Formula, Symmetry, Case, expt., Functional, Remark, Result
layered LiCoO2, R-3m, +1.5% uniaxial strain along [0001], -, r²SCANh, -, computed smallest direct gap 3.242 eV
Pd, -, -, C44 71.6 GPa (fcc), PW91, -, elastic constant C44 60.07 GPa
O2Si, #180, -1% uniaxial strain along [11-20], unstrained O2Si (P6222): volume 13.23 Å³/atom (diffraction), PET-OMAD-S (machine-learned potential), -, mean atomic volume 13.8 Å³/atom
Mn, #225, -, -, DFT (PBEsol), doubtful, electronic density of states near the Fermi level (within about 0.2 eV) 1.510 states/eV per atom; mean carrier speed at the Fermi energy 3.947 10⁵ m/s
HfO4Sn, #123, at 8 GPa, -, DFT (r2SCAN), -, (V − V_0)/V_0 -2.938 %
Ge3MnSe3Te, #123, -, -, DFT (PBEsol), not the ground state; doubtful, electronic density of states near the Fermi level (within about 0.2 eV) 0.086 states/eV per atom; spin polarization near E_F 3.84 %
C3Si5, #6, -1% uniaxial strain along [100], -, GFN1-xTB (tight binding), -, electronic density of states near the Fermi level (within about 0.2 eV) 0.114 states/eV per atom; strain energy 0.959 meV atom⁻¹; uniaxial tensile stress (negative in compression) -2.323 GPa
ordered In0.75Al0.25As, #156, -, -, MS2, -, computed smallest direct gap 0.487 eV
zinc-blende AsB, -, -, volume 13.63 Å³/atom (diffraction), PET-OMat-S (machine-learned potential), -, mean atomic volume 14.0 Å³/atom
AlGaIn2Sb4, #25, -, -, PET-MAD-S 1.6+D3(BJ) (machine-learned potential), -, bulk modulus K 47 GPa
fluorite-type BaCl2, -, -0.75% uniaxial strain along [001], unstrained BaCl2 (Fm-3m): volume 32.95 Å³/atom (diffraction), DFT (PBE), -, mean atomic volume 33.3 Å³/atom
Li2SbNbO6, R-3, +1% uniaxial strain along [11-20], -, HSE06@PBE, -, computed VBM–CBM gap 4.71 eV
LaMg2Ni9, #166, -0.5% biaxial strain in the (0001) plane, -, optB88-vdW, -, electronic density of states near the Fermi level (within about 0.4 eV) 0.989 states/eV per atom; maximum local spin moment 0.202 μ_B
Ga2Th, #141, -, "a = 4.247, c = 14.701 Å (α-Si2Th type)", DFT (r2SCAN), -, lattice parameter along the a axis 4.268 Å; c-axis lattice parameter 14.61 Å; theoretical density 9.271 g cm⁻³; mean nearest-neighbor separation 2.704 Å; smallest first-neighbour distance of thorium 3.237 Å; longest Th–X distance (X = first-shell neighbor) 3.255 Å
AgAlSSe, #160, -1.5% biaxial strain in the (0001) plane, -, HSEsol, -, computed smallest direct gap 0.524 eV
LiMgSb, #129, -, -, PET-OMat-S (machine-learned potential), -, modulus of rigidity (Hill average) 17.03 GPa; Young's modulus (Voigt–Reuss–Hill average) 44.84 GPa; elastic constant C11 75.55 GPa; elastic constant C12 25.90 GPa; elastic constant C13 24.12 GPa; elastic constant C33 67.23 GPa
NbTi3Si2Ge2, Pmmm, -, -, DFT (PBE), -, electronic density of states near the Fermi level (within about 0.2 eV) 0.624 states/eV per atom
Cd4HgTe5, Imm2, -, -, MACE-MPA-0 (machine-learned potential), -, modulus of rigidity (Hill average) 12.32 GPa; Young's modulus (Voigt–Reuss–Hill average) 32.94 GPa; Hill-averaged Poisson ratio 0.337; v_L (polycrystal) 2.938 km s⁻¹; polycrystalline transverse sound velocity 1.457 km s⁻¹; θ_D^el 146.3 K
Al4Cu15, #123, -1% biaxial strain in the (001) plane, -, DFT (r2SCAN), -, computed VBM–CBM gap 0.00 eV
MnPd2Sb, #225, on the lattice of MnCo2Sb, -, rSCAN, -, electronic density of states near the Fermi level (within about 0.2 eV) 0.349 states/eV per atom; mean carrier speed at the Fermi energy 6.677 10⁵ m/s; spin polarization near E_F -13.03 %; maximum local spin moment 3.827 μ_B
PPbS3, -, two-dimensional crystal, -, DFT (r2SCAN), -, average two-dimensional elastic modulus E_2D 14.97 N/m
CdMnSe2, #12, -1% biaxial strain in the (010) plane, -, PET-OMat-S (machine-learned potential), -, "strain energy 1.247 meV atom⁻¹; average in-plane normal stress (+ tensile, − compressive) -0.916 GPa"
rock-salt CV, -, +2% biaxial strain in the (001) plane, -, PET-OMat-S (machine-learned potential), -, min. optical phonon freq. at Γ (imag. as negative) 502.3 cm^-1
B2 YZn, -, -, -, DFT (LDA), doubtful, mean carrier speed at the Fermi energy 2.736 10⁵ m/s
Zn2SSe, P3m1, -3.6% biaxial strain in the (0001) plane, -, DFT (r2SCAN), -, CBM effective mass 0.17 mₑ
NiPdPtRu, #47, -, -, DFT (PBEsol), -, theoretical density 14.32 g cm⁻³; mean nearest-neighbor separation 2.660 Å; lattice parameter along the a axis 3.759 Å; b-axis lattice constant 3.765 Å; c-axis lattice parameter 3.780 Å; mean bond length between the Ru site and its 12 nearest neighbours 2.664 Å
AsIn3P2, #44, -, -, DFT (r2SCAN), -, modulus of rigidity (Hill average) 32.46 GPa; Young's modulus (Voigt–Reuss–Hill average) 83.41 GPa; Hill-averaged Poisson ratio 0.285; Vickers hardness (empirical model) 4.901 GPa; v_L (polycrystal) 4.645 km s⁻¹
MoN3TiV, #156, at 6 GPa, -, PBE+SOC, -, electronic density of states near the Fermi level (within about 0.2 eV) 0.519 states/eV per atom
Cr2Si6W, #21, +1% biaxial strain in the (001) plane, -, DFT (PBEsol), doubtful: the gap is so narrow that the bands may be crossed or inverted, computed VBM–CBM gap 0.14 eV
scheelite GeHfO4, -, +2.25% uniaxial strain along [110], unstrained GeHfO4 (I41/a): volume 10.34 Å³/atom (diffraction), SevenNet-0 (machine-learned potential), -, mean atomic volume 10.6 Å³/atom
BaO6SrTiZr, #47, -, -, MACE-MPA-0 (machine-learned potential), without LO-TO splitting, ω_max(Γ) 744 cm^-1
TaMnB2, Amm2, on the lattice of VMnB2, -, DFT (PBEsol), -, mean nearest-neighbor separation 1.942 Å; mean bond length between the Ta site and its 7 nearest neighbours 2.222 Å